{"compound": "Nb48InSi15", "space_group": "P1", "method": "DFT-r2SCAN", "bulk elastic modulus [GPa]": 187}
{"compound": "Sr2ZnMoO6", "space_group": "I4/m", "method": "DFT-HSE06", "computed band gap [eV]": 3.63, "experimental value": "band gap 2.7 eV (powder, diffuse reflectance)"}
{"compound": "orthorhombic silicon diarsenide (010)", "method": "r2SCAN+D4", "valence band maximum below the vacuum level [eV]": 5.29}
{"compound": "ScCoAl", "space_group": "Cmcm", "method": "DFT-r2SCAN", "G [GPa]": 66, "tensile modulus [GPa]": 165}
{"compound": "Al₂Te₄O₁₁", "space_group": "P1", "method": "r2SCAN+D4", "net spin moment [μB/atom]": 0.00}
{"compound": "Ruddlesden-Popper Sr₄Fe₃O₁₀", "method": "r2SCAN+U", "bulk elastic modulus [GPa]": 145}
{"compound": "ordered Zr₀.₇₅Ti₀.₂₅O₂", "space_group": "Fmm2", "system": "no spin", "method": "DFT-r2SCAN", "E_form [eV per atom]": -3.62}
{"compound": "Sc₃IrO₆", "space_group": "R-3", "system": "Fᵢ center", "method": "r2SCAN, against HSE06's band edges", "acceptor level above the VBM [eV]": 0.82, "depth ΔE of the deepest defect level from the closer of E_c and E_v [eV]": 0.82}
{"compound": "AgMg2AlS4", "space_group": "I-42m", "method": "r2SCAN+rVV10", "D_calc [g/cc]": 2.98, "energy relative to the most stable decomposition products [meV per atom]": 24, "atomization energy per atom [eV per atom]": 4.13}
{"compound": "Ti₃Bi₂ (0001)", "space_group": "R-3m", "method": "DFT-r2SCAN", "work function Φ [eV]": 4.48}
{"compound": "Ta₂Al₄C₅", "space_group": "R-3m", "system": "Seᵢ center", "method": "DFT-r2SCAN", "Se binding energy (one added atom) [eV]": -6.75, "volume change on inserting one Se atom [Å³]": 22.7, "change in total cell magnetisation on addition of one selenium atom [μB]": 0.00}
{"compound": "In₂VO₅", "space_group": "Pna2₁", "method": "r2SCAN+U", "D_calc [g/cc]": 6.39, "energy relative to the most stable decomposition products [meV per atom]": 0, "experimental value": "In2VO5 (Pnma): density 6.52 g/cm³ (single crystal, measured density)"}